First-principles data

formula; space group; case; method; remark; top zone-centre optical mode [cm-1]; observed
MoO3; P63, no. 173; +1.2% (10-10) biaxial strain; r²SCAN; without LO-TO splitting; 983; unstrained MoO3 (orthorhombic alpha, Pnma): highest zone-centre phonon = 996 cm⁻¹ (300 K, micro-Raman)
ordered Ba2Si0.5Ge0.5; R-3m, no. 166; -; GGA-PBEsol; without LO-TO splitting; 185; -
HfS3; P21/m, no. 11; -; r2SCAN+D3(BJ); without LO-TO splitting; 534; highest zone-centre phonon = 525 cm⁻¹ (ZrSe3 type, Bu mode, S-S pair stretch, infrared transmission)
CHfN3Ti3; Pm-3m, no. 221; -; GGA-PBEsol; without LO-TO splitting; 622; -
AlAs2B4P3; R3m, no. 160; under 1.5 GPa; SG4; without LO-TO splitting; 772; -
B2BaHfO6; R-3, no. 148; -; r²SCAN; without LO-TO splitting; 1263; -
Al3PtRhRu; Amm2, no. 38; +3% (001) biaxial strain; GGA-PBEsol; without LO-TO splitting; 351; -
GeO2; Cc, no. 9; -; GGA-PBEsol; without LO-TO splitting; 963; GeO2 (rutile-type, P42/mnm): highest zone-centre phonon = 873 cm⁻¹ (300 K, micro-Raman spectroscopy)
La6MoO12; R-3; at 2 GPa; r²SCAN; without LO-TO splitting; 732; -
ScCoIr2B2; Cccm; +2% biaxial strain in the (010) plane, other dimensions held; PET-OMat-S (machine-learned potential); without LO-TO splitting; 753; -
delafossite CuO2Y; R-3m, no. 166; +2% (11-20) biaxial strain; r²SCAN; without LO-TO splitting; 647; -
Cu4HfSc; P4/mmm, no. 123; -; PET-MAD-S 1.6 (machine-learned potential); without LO-TO splitting; 250; -
ordered Cd0.25Hg0.75Te; Pmm2, no. 25; -; GGA-PBEsol; without LO-TO splitting; 149; -
As3Ga4InP2; R3m, no. 160; +2.4% biaxial (0001) strain at constant perpendicular cell length; HSE; without LO-TO splitting; 364; -
AsB2Sb; R3m, no. 160; fixed B2PSb cell; r²SCAN; without LO-TO splitting; 741; -
CGeSi; Imm2, no. 44; uniaxial [100] strain of -3%; GGA-PBEsol; without LO-TO splitting; 707; -
HfPtRh2; P4/mmm, no. 123; -; GGA-PBEsol; without LO-TO splitting; 209; -
BaGa2NiRh; I-4m2, no. 119; -; PET-OMat-S (machine-learned potential); without LO-TO splitting; 248; -
ordered Sr0.25Ca0.75Ge; Cm, no. 8; -; PET-OMAD-S (machine-learned potential); without LO-TO splitting; 212; -
CdF6Rb2; Fm-3m, no. 225; -; r²SCAN; without LO-TO splitting; 472; -
Cd2Hg2Se5Zn; Cm, no. 8; +0.75% (001) biaxial strain; PET-OMAD-S (machine-learned potential); without LO-TO splitting; 206; -
Cd2PbZnSTe3; Amm2; -; GGA-PBEsol; without LO-TO splitting; 201; -
Ge3S2Se4; P-3m1, no. 164; -; r2SCAN+D3(BJ); without LO-TO splitting; 371; -
C2Sc3; P-3m1, no. 164; under 5 GPa; HSE; without LO-TO splitting; 648; -